Simulation summary

[DFT-r2SCAN] monoclinic sodium digermanate [#14]: net moment = 0.00 μB per atom
[DFT-r2SCAN] trigonal sodium gallium nitride Na6Ga19N18 [#156]: energy of formation = -0.51 eV per atom
[DFT-r2SCAN] triclinic Zr13Ni3Cu17Al intermetallic [#1]: bulk modulus = 138 GPa
[DFT-HSE06] rhombohedral GeAsTe3 [#148]: calculated band gap = 0.67 eV
[DFT-r2SCAN] orthorhombic potassium stannate [#36]: largest coupling of a longitudinal thickness vibration = 3.6 %, largest longitudinal piezoelectric strain coefficient = 14.0 pC/N, largest longitudinal piezoelectric stress coefficient = 0.46 C/m², largest transverse coefficient e31,f of a clamped film = 0.69 C/m², largest longitudinal piezoelectric voltage coefficient = 176.4 mV m/N, largest harvesting figure e31,f²/ε = 5.4 GPa
[vdW-DF-cx] BiAs [R3m]: volume = 27.4 Å³ per atom
[DFT-r2SCAN] rhombohedral thallium hexafluoroantimonate [#148]: volume = 16.1 Å³ per atom
[r2SCAN+rVV10] LiLuTe2 [P3m1]: density = 6.09 g/cm³, energy above competing phases = 37 meV/atom, cohesive energy = 4.22 eV/atom
[DFT-HSE06] monoclinic tin(II) chloride fluoride [#11]: calculated band gap = 4.03 eV
[PBEsol with the coupling to phonons] Ba2Bi [I4/mmm]: Sommerfeld coefficient γ = 6.99 mJ/(mol K²)
[DFT-r2SCAN] monoclinic NaAsSe2 [#13]: calculated band gap = 1.37 eV [experimental value: NaAsSe2 (Pc): band gap = 1.75 eV (powder, optical absorption edge)]
[DFT-r2SCAN] monoclinic SrPb(TeO3)2 [#6]: static permittivity = 30.4
[DFT-HSE06] cubic LiSr2Bi intermetallic [#225]: net moment = 0.00 μB per atom
[Boltzmann equation in PET-MAD, on a structure that the potential relaxed and DFT didn't] BaThO3 [Pnma], temperature: 300: share of the lattice thermal conductivity that is tunnelling between modes at 300 K by the Boltzmann equation in a learned potential = 22 %, share of the heat-carrying phonons' scattering that is by four-phonon collisions at 300 K by the Boltzmann equation in a learned potential = 16 %, free path beyond which half of the heat is carried at 300 K by the Boltzmann equation in a learned potential = 5.6 nm
[r2SCAN+rVV10] NaTlBa2Te4 [I-42m]: static permittivity = 15.8
[DFT-r2SCAN] tetragonal magnesium imide [#129], temperature: 300, carriers: electrons, doping: 19: mobility of electrons at 300 K by AMSET along the second-best axis = 428 cm²/(V s), share of polar phonons in the pure crystal's scattering of electrons at 300 K = 87 %, rate at which polar phonons scatter electrons in the pure crystal at 300 K = 12.7 per ps, mobility with 10¹⁹ electrons per cm³ at 300 K by AMSET = 110 cm²/(V s), conductivity with 10¹⁹ electrons per cm³ at 300 K by AMSET = 176 S/cm, peak figure of merit with electrons at 300 K for an assumed lattice = 0.11
[DFT-HSE06] LiCaLaN2 [P3m1]: band gap by HSE06 = 2.60 eV
[DFT-r2SCAN] hexagonal ZrOs2 intermetallic [#194]: volume = 16.7 Å³ per atom [experimental value: volume = 16.57 Å³/atom (diffraction)]
[DFT-r2SCAN] tetragonal KLi2PS4 [#121]: calculated least direct gap = 2.81 eV
[DFT-HSE06] cubic copper titanium telluride Cu4TiTe4 [#215]: calculated least direct gap = 1.70 eV, density = 6.17 g/cm³
[r2SCAN+rVV10] TeO2 [Pnma]: volume = 14.2 Å³ per atom [experimental value: TeO2 (P41212): volume = 14.70 Å³/atom (diffraction)]
[vdW-DF3-opt2] 2H-TaS2 [P63/mmc]: energy of formation = -1.14 eV per atom [experimental value: formation enthalpy = -354 kJ/mol (powder, Kubaschewski's thermochemical tables)]
[perturbation theory for the dielectric response (r2SCAN)] MgBeSe2 [I-42d]: electronic permittivity behind the polarons = 4.95
[r2SCAN+rVV10] monoclinic cadmium indium telluride Cd7In2Te10 [#5]: density-of-states mass of the electrons = 0.11 mₑ, electron mass in the lightest direction = 0.12 mₑ, electron mass in the heaviest direction = 0.12 mₑ, electrons' distance to the next band at their edge = 0.78 eV, density-of-states mass of the holes = 1.88 mₑ, hole mass in the lightest direction = 0.77 mₑ
[DFT-HSE06] Ca3Rh2O6 [C2/m]: calculated least direct gap = 3.43 eV
[DFT-r2SCAN] SnWO4 [Pmmn]: volume = 18.9 Å³ per atom [experimental value: SnWO4 (Pnna): volume = 13.65 Å³/atom (diffraction)]
[r2SCAN+rVV10] Ge2SiH [P-3]: volume = 18.1 Å³ per atom
[DFT-HSE06] tetragonal calcium fluoroberyllate [#141]: calculated band gap = 10.37 eV
[a learned potential, harmonic, on a structure that the potential relaxed and DFT didn't] tetragonal Li3Cu2Be intermetallic [#123], element: Li: lowest optical phonon at Γ (negative if imaginary) by a learned potential = 92 cm⁻¹, highest phonon at Γ without the LO shift by a learned potential = 437 cm⁻¹, lowest phonon among the waves that double the cell (negative if imaginary) by a learned potential = -61 cm⁻¹, most imaginary phonon (negative, or 0 if there is none) by a learned potential = -61 cm⁻¹, top of the phonon spectrum by a learned potential = 450 cm⁻¹
[r2SCAN+rVV10] monoclinic KLiP2O6 [#14]: net moment = 0.00 μB per atom
[r2SCAN+rVV10] orthorhombic Cs2TeS2 [#36]: energy of formation = -1.04 eV per atom
[Boltzmann equation in PET-MAD (on a structure that the potential relaxed and DFT didn't)] RbNa2Cu3P2 [R-3m], temperature: 300: mean lattice thermal conductivity at 300 K by the Boltzmann equation in a learned potential = 1.50 W/(m K), lattice thermal conductivity in its best direction at 300 K by the Boltzmann equation in a learned potential = 1.60 W/(m K), lattice thermal conductivity in its worst direction at 300 K by the Boltzmann equation in a learned potential = 1.50 W/(m K), ratio of the best direction's lattice thermal conductivity to the worst's at 300 K by the Boltzmann equation in a learned potential = 1.04, mean lattice thermal conductivity with one isotope of each element at 300 K by the Boltzmann equation in a learned potential = 1.50 W/(m K), mean width of the phonons, as a share of their frequency, at 300 K by the Boltzmann equation in a learned potential = 2.8 %